Simulation summary

MgLa2SiO6 (space group I4/m)
functional: MACE-MPA-0 (machine-learned potential)
remark: without LO-TO splitting
highest Γ-point phonon frequency: 711 cm-1

rhombohedral TaS₂ (tantalum disulphide) (space group R-3m), -2.4% strain along [1-100], no Poisson relaxation
functional: DFT-LDA
remark: without LO-TO splitting
highest Γ-point phonon frequency: 389 cm-1
experimental value: unstrained TaS2 (2H, P63/mmc): highest zone-centre phonon = 404 cm⁻¹ (single crystal, 300 K, Raman spectroscopy)

trigonal Co₂ZrP₂ (space group P-3m1), at p = 3 GPa
functional: GGA-PBEsol
remark: without LO-TO splitting
highest Γ-point phonon frequency: 428 cm-1

Zr2Ti2Ru (space group R-3m)
functional: GGA-PBEsol
remark: without LO-TO splitting
highest Γ-point phonon frequency: 236 cm-1